Calculated properties

Within r2SCAN+rVV10, ordered Hg$_{0.25}$Zn$_{0.75}$O in I$\bar{4}$m2 is found to have a total magnetic moment per atom of 0.00 μ_B/atom.
Rh$_{5}$ScP in P4/mmm was studied in r2SCAN, for the best-conducting or the mean polarisation, where its lowest plasmon resonance energy (max-conductivity or avg. polarization) equals 21.63 eV.
Within PBEsol, at 300 K with vibrations, PbTl$_{2}$Sb in P4/nmm is found to have a mean atomic volume at T = 300 K from the PBEsol functional with lattice vibrations of 29.78 A^3/atom.
Within r²SCAN, Li2CdGeO4 in I-42m is found to have a V/N of 11.4 A^3/atom. In experiments on Li2CdGeO4 (Pmn21), the volume is 11.65 Å³/atom (diffraction).